DFT results

* rhombohedral potassium metaniobate: DFT (PBE) average volume per atom 13 Å^3/atom; vs expt.: KNbO3 (P4mm): volume = 12.98 Å³/atom (diffraction)
* CaC2-type barium dioxide, (100) in-plane biaxial strain of -1.6%: PBE0@PBE theoretical E_g 4.6 eV
* ordered In0.5Ga0.5P0.5Sb0.5 (Cm): vdW-DF-cx average volume per atom 28 Å^3/atom
* ordered W0.5Mo0.5Te2 (P-6m2), at 2 GPa: GW (G₀W₀@PBE) theoretical E_g^dir 1.269 eV
* Zr4Cr3N7 (C2/m): AM05 (remark: doubtful: it includes the strain energy of another functional's geometry) enthalpy of formation -1.2 eV per atom
* platinum disulphide (P-3m1): DFT (LDA) average volume per atom 16 Å^3/atom; vs expt.: volume = 18.26 Å³/atom (diffraction)
* ordered WS0.5Se1.5 (Pmn21), (001) in-plane biaxial strain of -2.25%: MACE-MPA-0+D3(BJ) (machine-learned potential) E_strained − E_unstrained 14.98 meV atom⁻¹, average in-plane normal stress (+ tensile, − compressive) -5.410 GPa
* Pb3ZrTi2O9 (P4mm), +2% biaxial strain in (001), no Poisson relaxation: hybrid DFT (HSE06) theoretical E_g 3.0 eV
* TiRh3 (Pm-3m), cell parameters taken from TiPd3: WC average DOS within approximately ±0.2 eV of the Fermi level 0.943 states/eV per atom, mean Fermi speed 3.941 10⁵ m/s
* Zn3SiO5 (P4/nmm): MACE-MPA-0 (machine-learned potential) bulk modulus B 147 GPa
* ordered ZnSn0.5Ge0.5O3 (R3), (0001) in-plane biaxial strain of +1%: DFT (LDA) theoretical E_g^dir 0.934 eV
* ordered Ge0.125Si0.875 (I-42m), (001) in-plane biaxial strain of -1.5%: Tersoff (force field) E_strained − E_unstrained 4.129 meV atom⁻¹, average in-plane normal stress (+ tensile, − compressive) -2.191 GPa
* TaMo4 (R-3m): DFT (PBEsol) average DOS within approximately ±0.2 eV of the Fermi level 0.824 states/eV per atom
* SnSi4C5 (R3m), +0.75% shear strain between [1-100] and [0001]: revPBE+D3(BJ) theoretical E_g^dir 2.658 eV
* bcc Fe (Im-3m): DFT (PBE) bulk modulus B 190 GPa; vs expt.: bulk modulus = 173 GPa (bcc)
* monoclinic hafnium(IV) oxide (P21/c): DFT (LDA) (remark: doubtful) orientationally averaged effective hole mass (harmonic average) 2.529 m₀